{"compound": "rock-salt vanadium nitride", "method": "PW91", "volume [Å^3/atom]": 9, "experimental value": "volume 8.79 Å³/atom (diffraction)"}
{"compound": "orthorhombic TaVNbCN2", "space_group": "Amm2, no. 38", "system": "-3% (010) biaxial strain", "method": "GGA-PBEsol", "volume [Å^3/atom]": 10}
{"compound": "tetragonal perovskite lead titanate", "system": "+1.5% (001) biaxial strain", "method": "GGA-PBEsol", "volume [Å^3/atom]": 13, "experimental value": "unstrained PbTiO3 (P4mm): volume 12.62 Å³/atom (298 K, diffraction)"}
{"compound": "tetragonal BaPd2CSe", "space_group": "P4mm, no. 99", "system": "+1% (100) biaxial strain", "method": "GGA-PBEsol", "volume [Å^3/atom]": 19}
{"compound": "rhombohedral TlInS3", "space_group": "R3m, no. 160", "method": "LDA", "volume [Å^3/atom]": 22}
{"compound": "In4GaP4As", "space_group": "Cm", "system": "+2% biaxial strain in the (001) plane", "method": "SevenNet-l3i5 (machine-learned potential)", "volume [Å^3/atom]": 27}
{"compound": "rhombohedral Li2CdZnF6", "space_group": "R3, no. 146", "method": "SevenNet-l3i5 (machine-learned potential)", "volume [Å^3/atom]": 12}
{"compound": "hexagonal AlCu", "space_group": "P-6m2, no. 187", "method": "BLYP", "volume [Å^3/atom]": 14, "experimental value": "AlCu (C2/m): volume 14.03 Å³/atom (diffraction)"}
{"compound": "MgZnO2", "space_group": "R-3m", "system": "R-3m order with 38% unlike pairs", "method": "MACE-MPA-0+D3(BJ) (machine-learned potential)", "volume [Å^3/atom]": 10}
{"compound": "hexagonal In2ZrN2S2", "space_group": "P-6m2, no. 187", "method": "BLYP", "volume [Å^3/atom]": 19}
{"compound": "triclinic SnGe2SiO8", "space_group": "P-1, no. 2", "system": "-1% (001) biaxial strain", "method": "rigid-ion Morse (force field)", "volume [Å^3/atom]": 10}
{"compound": "CrNbSe4", "space_group": "Cmmm", "method": "MACE-MPA-0 (machine-learned potential)", "volume [Å^3/atom]": 22}
{"compound": "NiAs-type titanium arsenide", "space_group": "P63/mmc, no. 194", "system": "+1.6% (0001) biaxial strain", "method": "GGA-PBEsol", "volume [Å^3/atom]": 17}
{"compound": "NiCu2Al", "space_group": "F-43m", "system": "at 6 GPa", "method": "WC", "volume [Å^3/atom]": 11}
{"compound": "cubic zirconia", "space_group": "Fm-3m, no. 225", "method": "r²SCAN", "volume [Å^3/atom]": 11, "experimental value": "volume 11.34 Å³/atom (diffraction)"}
{"compound": "trigonal LiBSe2", "space_group": "P3m1, no. 156", "method": "PET-OMAD-S (machine-learned potential)", "volume [Å^3/atom]": 18}
{"compound": "cubic SrZrO3", "space_group": "Pm-3m", "method": "GGA-PBE", "volume [Å^3/atom]": 15, "experimental value": "SrZrO3 (Pnma): volume 13.79 Å³/atom (diffraction)"}
{"compound": "WMoS4", "space_group": "P-6m2", "method": "PBE+rVV10L", "volume [Å^3/atom]": 18}
{"compound": "orthorhombic FeRhPdNi", "space_group": "Pmmm, no. 47", "method": "GGA-PBEsol", "volume [Å^3/atom]": 13}
{"compound": "hexagonal Mo3ReS8", "space_group": "P-6m2, no. 187", "system": "+1.5% (0001) biaxial strain", "method": "PBE+D3(BJ)", "volume [Å^3/atom]": 18}
{"compound": "Hf3Zr2N5", "space_group": "C2/m", "method": "PET-MAD-S 1.6 (machine-learned potential)", "volume [Å^3/atom]": 12}
{"compound": "monoclinic In2Ga2P3As", "space_group": "Pm, no. 6", "method": "GGA-PBEsol", "volume [Å^3/atom]": 23}
{"compound": "trigonal Pt4CuAl3", "space_group": "P3m1, no. 156", "method": "GGA-PBEsol", "volume [Å^3/atom]": 14}
{"compound": "alpha-molybdenum diboride", "space_group": "P6/mmm, no. 191", "method": "GGA-PBE", "volume [Å^3/atom]": 9, "experimental value": "volume 8.27 Å³/atom (diffraction)"}
{"compound": "monoclinic Sn3N2P2", "space_group": "Pm, no. 6", "method": "MACE-MPA-0 (machine-learned potential)", "volume [Å^3/atom]": 21}
{"compound": "tetragonal Na4CuNiF8", "space_group": "I4/mcm, no. 140", "method": "PBE+U", "volume [Å^3/atom]": 13}
{"compound": "zinc-blende ZnS", "space_group": "F-43m, no. 216", "system": "uniaxial [110] strain of -0.8%", "method": "r²SCAN", "volume [Å^3/atom]": 19, "experimental value": "unstrained ZnS (F-43m): volume 20.51 Å³/atom (diffraction)"}
{"compound": "Cs2InGaSe4", "space_group": "I-42m", "method": "vdW-DF-cx", "volume [Å^3/atom]": 31}
{"compound": "AlB2-type ZrB2", "space_group": "P6/mmm", "method": "LDA", "volume [Å^3/atom]": 10, "experimental value": "volume 10.18 Å³/atom (diffraction)"}
{"compound": "CeMg2Si2-type BaPd2As2", "method": "GGA-PBEsol", "volume [Å^3/atom]": 21}
{"compound": "Ti3IrSi4", "space_group": "Pm", "system": "-0.75% uniaxial strain along [100]", "method": "PET-MAD-S 1.6 (machine-learned potential)", "volume [Å^3/atom]": 14}
{"compound": "tetragonal In2PAs", "space_group": "P-4m2, no. 115", "method": "PBE+D3(BJ)", "volume [Å^3/atom]": 27}